First-principles data

When Co_Si in ZrNi2Si2 (I4/mmm, tetragonal) (substituted fraction x = 1/10) is calculated with DFT-r2SCAN, the energy of substitution is 2.4 eV.
When a neutral Pt vacancy (next to 2 Ga, 8 Pt and 2 Y) in YPt6Ga (P4/mmm) (32-atom cell, from the pure elements) is calculated with r2SCAN+SOC (remark: doubtful: it includes the strain energy of another functional's geometry), the defect formation enthalpy ΔHf is 1.2 eV.
We ran DFT-PBEsol on Rh5Cu (C2/m, monoclinic) and found that its average DOS within approximately ±0.2 eV of the Fermi level is 1.573 states/eV per atom, its Hill shear modulus is 127.2 GPa, its Young's modulus (Voigt–Reuss–Hill average) is 329.6 GPa, its Poisson's ratio (Voigt–Reuss–Hill average) is 0.296, its longitudinal acoustic velocity (polycrystalline average) is 6.025 km/s and its vt (polycrystal) is 3.244 km/s.
When In3Ga2As3Sb2(100) (Imm2, orthorhombic) (6.5 Å thick layer) is calculated with HISS, the ionization potential (IP) is 5.1 eV.
When a 2D form of HfSTe (P2/m, monoclinic) (2-layer slab) is calculated with r2SCAN+D3(BJ), the E_vac − EF is 5.0 eV.
When Se substituting for S (site 3 of 3) in TeS (P1) (1 in 12) is calculated with evGW@r2SCAN, the calculated largest Eg near the Fermi energy is 1.079 eV and the calculated E_gap (HOMO-LUMO) is 1.079 eV.
We ran SevenNet-0 (machine-learned potential) on Mo (molybdenum) and found that its atomic volume is 16 A^3/atom. Experiment gives it a volume of 15.59 Å³/atom (diffraction).
When LaCu3Ga4 (P4/mmm, tetragonal) is calculated with r2SCAN+rVV10+SOC, the average DOS within approximately ±0.4 eV of the Fermi level is 0.428 states/eV per atom.
We ran TM on SrCaLa2Ag2Te6 (Pm, monoclinic) and found that its orientationally averaged effective hole mass (harmonic average) is 0.408 m₀.
We ran OFR2 on Hf2ScRh2In3 (Ama2, orthorhombic) and found that its average DOS within approximately ±0.4 eV of the Fermi level is 0.530 states/eV per atom.
When C_i^0 in Sc2AuAl3 (R-3m, rhombohedral) (pure-element reservoirs, 24-atom supercell) is calculated with BEEF-vdW (remark: doubtful: it includes the strain energy of another functional's geometry), the defect formation enthalpy ΔHf is 1.3 eV.
When a 2D form of TaTe4I (P-1, triclinic) (2-layer slab) is calculated with TASK, the EA is 4.4 eV.